We ran MACE-MPA-0 (machine-learned potential) on TaNbCN (P-6) and found that its Hill-averaged shear modulus G_H is 77.46 GPa, its E_VRH is 212.2 GPa, its single-crystal elastic constant C11 is 340.9 GPa, its single-crystal elastic constant C12 is 234.8 GPa, its single-crystal elastic constant C13 is 195.6 GPa and its single-crystal elastic constant C33 is 535.0 GPa.
When SiO₂ (P6₂22) (-1.2% uniaxial deformation along [1-100]) is calculated with Vashishta (force field), the strain energy is 0.412 meV per atom and the uniaxial stress (+ tensile, − compressive) is -0.825 GPa.
We ran r2SCAN on HfTi₃N₄ (C2/m) ((001) in-plane biaxial strain of +1.5%) and found that its length of lattice vector a is 10.25 Å, its b-axis lattice constant is 3.101 Å, its lattice parameter c is 5.263 Å, its mass density is 7.621 g/cm3, its mean nearest-neighbour (NN) spacing is 2.127 Å and its d_min(N–first shell) is 2.087 Å.
We ran SCAN on Sr₂AlTaO₆ (P4/mmm) (+1.5% equibiaxial strain in (001), other strain components zero) (remark: doubtful) and found that its electron band mass is 0.44 m_0.
When Sr₂GeMnO₆ (P-3m1) is calculated with r2SCAN+rVV10 (remark: not the ground state), the largest atomic spin magnetic moment is 2.490 Bohr magnetons.
When Ga₄P₂AsSb (P-42m) is calculated with PBE+D3(BJ), the bulk elastic modulus is 66 GPa.
When GeSi4C4Sn (Imm2) (+1% biaxial strain in the (001) plane) is calculated with MACE-MPA-0 (machine-learned potential), the strain energy is 1.730 meV per atom and the average in-plane normal stress (+ tensile, − compressive) is 2.087 GPa.
We ran PBEsol on a nanosheet of WSSe (+2.4% in-plane biaxial strain) (remark: doubtful) and found that its CBM depth below vacuum is 4.36 eV.
In experiments on LiCl (Fm-3m), the volume is 17.00 Å³/atom (diffraction). When rock-salt LiCl (Fm-3m) is calculated with r2SCAN, the V/N is 16.6 Å3/atom.
We ran PBE on CaCu₃Ti₄O₁₂ (Im-3) ((001) in-plane biaxial strain of +1.5%) and found that its net spin moment is 0.15 μB/atom.
We ran PBEsol on PdIrGeSi (Pm) and found that its computed energy band gap is 0.00 eV.
When Nb3VC2 (P3m1) (+4.5% shear strain between [1-100] and [11-20]) is calculated with PBE, the computed energy band gap is 0.00 eV.
We ran r2SCAN on LuAlO3 (P63/mmc) (-1.5% biaxial strain in the (10-10) plane, other dimensions held) and found that its computed lowest direct bandgap is 4.723 eV.
When In2Al3P2As3 (R3m) is calculated with r2SCAN, the length of lattice vector a is 4.075 Å, the lattice parameter c is 50.07 Å, the mass density is 4.132 g/cm3, the mean nearest-neighbour (NN) spacing is 2.462 Å, the d_min(As–first shell) is 2.440 Å and the largest As–ligand distance in the first coordination shell is 2.642 Å.
We ran SevenNet-l3i5 (machine-learned potential) on Au3Ag5 (Pm) (+1% uniaxial strain along [100]) and found that its strain energy is 0.345 meV per atom and its uniaxial stress (+ tensile, − compressive) is 0.607 GPa.
When CsSb₂Se₄ (P-1) is calculated with PBE+D3(BJ), the direction-averaged hole mass m_h (harmonic mean) is 0.608 m_0.
As measured, BaZrO3 (Pm-3m) has a smallest direct gap of 4.86 eV (cubic perovskite, UV-visible transmittance). We ran HSE06@PBE on cubic BaZrO₃ (Pm-3m) and found that its computed lowest direct bandgap is 5.301 eV.
When B₁₂PbSn (P4/mmm) is calculated with GLLB-SC (remark: doubtful), the direction-averaged hole mass m_h (harmonic mean) is 0.318 m_0.
We ran PBEsol on In₄P₃As (R-3m) and found that its near-Fermi-level density of states (DOS, window half-width ≈ 0.2 eV) is 0.494 states/eV per atom.
We ran HSE06@PBE on Sr₂AgGaO₄ (P4/mmm) and found that its computed energy band gap is 2.91 eV.
When LiInTe₂ (P3m1) is calculated with LDA, the V/N is 30.7 Å3/atom.
When Pb2HfNbO6 (P4/mmm) is calculated with MACE-MPA-0 (machine-learned potential), the softest optical mode frequency at q = 0 (negative if unstable) is -84.51 1/cm.
When Sc₂LaAlO₆ (R3) is calculated with SCAN, the computed energy band gap is 4.76 eV.
When Zr2AlC MAX phase (P63/mmc) (-0.5% uniaxial strain along [0001]) is calculated with r2SCAN, the mean transverse normal strain is 0.099 %.